Pt1 S4 Sn1 [P-3m1] was studied in r2SCAN+rVV10 (remark: without LO-TO splitting), where its highest Γ-point phonon frequency equals 363 cm⁻¹.
Ba1 Cl1 Sb1 [Cc] (+1.5% [010] uniaxial strain) was studied in SevenNet-0+D3(BJ) (machine-learned potential) (remark: doubtful: it relaxed to a cell whose proportions differ from the given one's by over 8%), where its strain energy equals 0.199 meV atom⁻¹ and its uniaxial normal stress (compression negative) equals 0.129 GPa.
LiInO2 [P4/mmm] was studied in vdW-DF2, where its theoretical E_gap equals 0.00 eV. When LiInO2 (I41/amd) is measured, the optical gap is 4.0 eV (from a Tauc plot, at an unstated temperature, by diffuse reflectance, on a powder).
Within DFT-PBE, La4 O12 Zr3 [R-3] is found to have a theoretical Eg (direct) of 3.972 eV.